In5GaP5Sb [Pmm2, orthorhombic]; HSE06; calculated widest gap near the Fermi level: 0.771 eV; calculated gap between filled and empty levels: 0.771 eV
VPt3 intermetallic [P2_1/m, monoclinic], (001) slab, 8.9-Å-thick slab; HSE06 (remark: doubtful: it includes the strain energy of another functional's geometry); surface energy: 1.56 J/m²
La4Y4Sc intermetallic [I4/mmm, tetragonal], (001) slab, 7.6-Å-thick slab; MACE-MPA-0 (machine-learned potential); surface energy: 0.78 J/m²
Ti2AgCu3 intermetallic [P3m1, trigonal]; EAM (force field); shear modulus (Hill average): 32.57 GPa; Young's modulus (Hill average): 88.62 GPa; elastic constant C11: 144.4 GPa; elastic constant C12: 97.58 GPa; elastic constant C13: 70.08 GPa; elastic constant C33: 190.5 GPa
Co3AgCu2 intermetallic [P3m1, trigonal]; PET-OMat-S (machine-learned potential); shear modulus (Hill average): 58.25 GPa; Young's modulus (Hill average): 154.7 GPa; elastic constant C11: 264.6 GPa; elastic constant C12: 121.2 GPa; elastic constant C13: 83.56 GPa; elastic constant C33: 251.2 GPa
Hf2TaW3Sn2 intermetallic [Cm, monoclinic]; r2SCAN; density of states within about 0.4 eV of the Fermi level: 0.513 states/eV per atom
Sc3Au2Cu intermetallic [P-3m1, trigonal], Hf substitutional on Sc (next to 4 Au and 4 Cu), Hf doping level: 16.7%; r2SCAN; density of states within about 0.4 eV of the Fermi level: 0.724 states/eV per atom
Nb3Mo3PtAl [R3]; PBEsol; density of states within about 0.4 eV of the Fermi level: 1.056 states/eV per atom
Pb2Cd2S3Te [P1, triclinic], neutral interstitial F atom, pure-element reservoirs, 32-atom supercell; PBEsol; formation energy: -2.25 eV
α-cristobalite BeF2 [P41212], (001) surface, 5.0 Å film; LDA; electron affinity: 2.64 eV
GaPSSe3 [P1, triclinic], neutral S antisite on the Se site (site 1 of 3), 36-atom host supercell; HSE06; mean outward shift of the defect site's first shell of neighbours: -0.047 Å; largest shift of a host atom: 0.085 Å
barium orthosilicate [P2_1/m, monoclinic]; HSE06; lattice constant a: 5.843 Å; lattice constant b: 5.721 Å; lattice constant c: 7.789 Å
PbBrI [Pnma, orthorhombic], (010) slab, 11.2-Å-thick slab; PET-MAD-S 1.6+D3(BJ) (machine-learned potential); surface energy: 0.32 J/m²
NaMg2InSe4 (sodium magnesium indium selenide) [I-42m, tetragonal], (100) slab, 9.4-Å-thick slab; HSE06; surface energy: 0.59 J/m²
Sc3HfZr2Ir6 [Cmmm]; HSE06; volume: 17.1 Å³ per atom
MgRhIn2 [Cmcm], (001) surface, 12.6 Å film; HSEsol; density of states within about 0.2 eV of the Fermi level: 0.425 states/eV per atom
Ag2In2STe2Se [C2, monoclinic]; HSE06; shear modulus (Hill average): 14.88 GPa; Young's modulus (Hill average): 40.02 GPa; energy of mixing from Ag2In2STe3 and Ag2In2SSe3 in the C2 structure: 9.809 meV/atom; Poisson's ratio (Hill average): 0.345; longitudinal speed of sound in a polycrystal: 3.352 km/s; transverse speed of sound in a polycrystal: 1.632 km/s
FePt3 intermetallic [P4/mmm, tetragonal]; PBEsol; lattice constant a: 3.869 Å; lattice constant c: 3.826 Å
TiPt4Se5Te5 [P3m1, trigonal], S substitutional on Te (site 2 of 5), 1 in every 15 substituted; HSE06+D3(BJ); substitution energy: -0.11 eV
CuZnAs (copper zinc arsenide) [P6_3mc, hexagonal], (11-20) slab, 6.2-Å-thick slab; r2SCAN; density of states within about 0.4 eV of the Fermi level: 0.158 states/eV per atom
Ir3Rh [P63/mmc], (0001) surface, 4.4 Å film; PBEsol; surface energy: 2.56 J/m²
CaTiF5 (calcium titanium fluoride) [C2/c, monoclinic], O substitutional on F (site 1 of 3), 1 in every 20 substituted; r2SCAN; lattice constant a: 9.060 Å; lattice constant b: 6.548 Å; lattice constant c: 7.629 Å; mean distance from the doped site to its 2 nearest neighbours: 1.821 Å; change in volume per atom: -1.586 %
NbMo5PtAg intermetallic [Pmm2, orthorhombic], neutral Mo antisite on the Nb site, pure-element reservoirs, 32-atom supercell; r²SCAN+rVV10+SOC (remark: doubtful: it includes the strain energy of another functional's geometry); formation energy: 0.45 eV
ScCuOS [P4/nmm, tetragonal], (100) slab, 7.2-Å-thick slab; LDA (remark: doubtful: it includes the strain energy of another functional's geometry); surface energy: 0.90 J/m²
copper aluminum ditelluride [I-42d, tetragonal], Cd substitutional on Cu, 1 in every 8 substituted; HSE06 (remark: doubtful: it includes the strain energy of another functional's geometry); substitution energy: 1.51 eV
La2ZnVO6 (lanthanum zinc vanadium oxide) [R-3, rhombohedral], (11-20) slab, 5.6-Å-thick slab; PBEsol+SOC; ionization potential: 3.26 eV
Ti3PtO [I4/mcm]; r2SCAN; density of states within about 0.4 eV of the Fermi level: 0.897 states/eV per atom
HfZr5Al6 intermetallic [Imm2, orthorhombic], closely spaced impurity pair; r2SCAN; density of states within about 0.4 eV of the Fermi level: 0.687 states/eV per atom; interaction energy of the pair (negative for attraction): 0.003 eV
manganese gallium selenide [I-4, tetragonal]; TASK; largest spin moment on one atom: 4.450 μB [measured: ordered moment = 4.8 μB (for Mn, neutron powder diffraction at 4.2 and 3 K)]
La5Ag2Sn intermetallic [I4/mcm, tetragonal], K substitutional on La (12-fold site), 1 in every 20 substituted; PBEsol; substitution energy: 1.23 eV
famatinite Cu3SbS4 [I-42m], Bi substituting for Sb, 1 in 4; BEEF-vdW; density of states within about 0.4 eV of the Fermi level: 0.471 states/eV per atom
HfTaN (hafnium tantalum nitride) [P4/nmm, tetragonal], (100) slab, 8.2-Å-thick slab; r²SCAN+D3(BJ)+SOC (remark: doubtful: it includes the strain energy of another functional's geometry); surface energy: 3.01 J/m²